{"compound": "Cs3SbS3", "space_group": "P2_13", "method": "r2SCAN+rVV10", "average volume per atom [Å^3/atom]": 38.1}
{"compound": "eta-diiron carbide", "method": "optB88-vdW", "average volume per atom [Å^3/atom]": 9.4}
{"compound": "Bi8Se3", "space_group": "R-3m", "method": "r2SCAN+D4", "average volume per atom [Å^3/atom]": 32.7}
{"compound": "Y2Mn2O7", "space_group": "Fd-3m", "method": "r2SCAN", "average volume per atom [Å^3/atom]": 11.0, "experiment": "volume = 11.06 Å³/atom (298 K, diffraction)"}